Fe2YSi2 in No. 139 | revPBE (remark: doubtful: it includes the strain energy of another functional's geometry) | E_form -0.64 eV per atom
ordered Hf0.25Zr0.75O2 in No. 71 | MACE-MPA-0 (machine-learned potential) | E_form -3.54 eV per atom
WMo3O12 in Pm | DFT-LDA (remark: doubtful: it includes the strain energy of another functional's geometry) | E_form -2.27 eV per atom
Li2O in Fm-3m | PW91 (remark: doubtful: it includes the strain energy of another functional's geometry) | E_form -1.86 eV per atom; vs experiment: formation enthalpy -142.4 kcal/mol (fluorite type, 298 K)
InSbSeSTe, sheet | PET-MAD-S 1.6 (machine-learned potential) | E_form -0.42 eV per atom
NbYO4 in No. 4 | r²SCAN+rVV10 | E_form -3.42 eV per atom
MoNa2O4 in No. 227 | DFT (PBEsol) (remark: doubtful: it includes the strain energy of another functional's geometry) | E_form -2.11 eV per atom; vs experiment: formation enthalpy -1470 kJ/mol (solution calorimetry)
Ta4NbC5 in I4/mmm | DFT (PBE) | E_form -0.64 eV per atom